Simulation summary

Task: estimate the PBEsol result for Ti2S3Se in P3m1.
Answer: density of states within about 0.2 eV of the Fermi energy 0.248 states/eV per atom

Q: What does r2SCAN give for L12 trinickel silicide (constrained to the Ni3Ge lattice)?
A: The net magnetic moment μ is 0.01 μB per atom.

Q: What does PBEsol give for Ti2ZrHfO8 in Cmm2 (+1% strain along [100], no Poisson relaxation)?
A: The computed Eg^dir is 2.456 eV.

Q: What does HSE06@PBE give for a sheet of PbSe?
A: The computed Eg^dir is 1.586 eV.

Task: estimate the PBE result for Sc2InAlN4 in C2/m.
Answer: a-axis lattice constant 10.35 angstrom, b lattice parameter 3.180 angstrom, cell parameter along the c axis 5.527 angstrom, density 5.344 g/cm^3, avg. NN distance rNN 2.176 angstrom and β (conventional cell) 100.6 degrees

Q: What does GW (G0W0 from PBE) give for carbon in R-3?
A: The computed band gap Eg is 4.70 eV.
In the lab, C (diamond, Fd-3m) shows a band gap of 5.5 eV (298 K).

Task: estimate the r2SCAN result for Co3PdSi4 in R3.
Answer: E_f -0.39 eV/atom

Q: What does MACE-MPA-0 (machine-learned potential) give for HZO in I-4m2?
A: The E_f is -3.62 eV/atom.

Task: estimate the HSE06@PBE result for Cs2SeBr6 in Fm-3m (-1% biaxial strain in the (001) plane).
Answer: computed Eg^dir 2.845 eV

Task: estimate the LAK result for NbTi4CrN6 in P-3m1.
Answer: net magnetic moment μ 0.19 μB per atom

Task: estimate the r2SCAN+D3(BJ) result for Zn2AgAu in Fm-3m.
Answer: incompressibility 133 GPa

Task: estimate the r2SCAN result for Al2LuScO6 in P-3m1.
Answer: harmonic average of the effective mass of holes over crystal directions 1.167 m_e

Task: estimate the PBEsol result for PtCo2Ir in C2/m ((001) plane strained biaxially by -1%).
Answer: volume 12.6 Å³/atom

Q: What does PBEsol give for scandium tantalate in Cmmm?
A: The polycrystalline transverse sound velocity is 3.747 km s⁻¹ and the Debye temperature (elastic) is 546.6 K.

Q: What does PBE+D3(BJ) give for Sn2VSe6 in P-3m1?
A: The E_f is -0.40 eV/atom.

Task: estimate the SevenNet-0 (machine-learned potential) result for VMnAs2 in P-3m1.
Answer: E_f -0.35 eV/atom

Task: estimate the HSE06@PBE result for Sr2ZrHfO6 in I4/m.
Answer: computed band gap Eg 5.75 eV

Q: What does r2SCAN give for Y2GaScN4 in P-42m?
A: The computed Eg^dir is 0.948 eV.

Task: estimate the HSE03 result for CdBe4S3Se2 in R3m.
Answer: computed band gap Eg 2.93 eV

Task: estimate the CHGNet 0.3.0+D3(BJ) (machine-learned potential) result for tetragonal hafnium oxide ((110) plane strained biaxially by -1%).
Answer: wavenumber of the lowest-lying optical phonon at the Brillouin zone centre (negative if imaginary) -98.11 1/cm

Task: estimate the r2SCAN result for Mo3Sb2 in R-3m.
Answer: volume 19.6 Å³/atom

Q: What does PBE give for Zn2TeSe in P3m1?
A: The conduction-band effective mass is 0.08 m_e.

Task: estimate the PBEsol result for half-Heusler LiMgBi in F-43m (remark: without LO-TO splitting).
Answer: highest Γ-point phonon frequency 265 1/cm

Task: estimate the r2SCAN result for PbSnCa4O8 in P2/m ((100) plane strained biaxially by -2%).
Answer: distance from O to its farthest first-shell neighbor 2.494 angstrom and strain perpendicular to the (100) plane 1.191 %

Q: What does LDA give for AlGa2YN4 in P2/m (constrained to the YSc2AlN4 lattice)?
A: The incompressibility is 133 GPa.

Q: What does PBEsol give for PdCoMn in P3m1?
A: The net magnetic moment μ is 1.69 μB per atom.

Q: What does HSE06 give for indium monotelluride in P6_3/mmc ((0001) plane strained biaxially by -1.2%)?
A: The computed Eg^dir is 1.074 eV.
As measured, InTe (P63/mmc) has a band gap of 1.8 eV (film, 2 layers, scanning tunnelling spectroscopy).

Task: estimate the PBEsol result for Hf4ZrN5 in R-3m (+3% biaxial strain in the (010) plane).
Answer: volume 11.9 Å³/atom

Task: estimate the PBE result for Ti2LaKO6 in Amm2 (+1% strain applied along the [001] axis) (remark: without LO-TO splitting).
Answer: highest Γ-point phonon frequency 711 1/cm

Q: What does CHGNet 0.3.0 (machine-learned potential) give for hafnium silicate in Cmmm (constrained to the GeSiO4 lattice) (remark: without LO-TO splitting)?
A: The highest Γ-point phonon frequency is 1036 1/cm.
As measured, unstrained HfSiO4 (I41/amd) has a highest zone-centre phonon of 1022 cm⁻¹ (powder, Raman spectroscopy).

Task: estimate the r2SCAN result for rock-salt titanium nitride in Fm-3m.
Answer: E_f -1.96 eV/atom
Experiment gives it a formation enthalpy of -336.2 kJ/mol (B1, 298 K).

Task: estimate the PBE result for anti-rutile dititanium nitride (-1.5% strain applied along the [100] axis).
Answer: wavenumber of the lowest-lying optical phonon at the Brillouin zone centre (negative if imaginary) 81.17 1/cm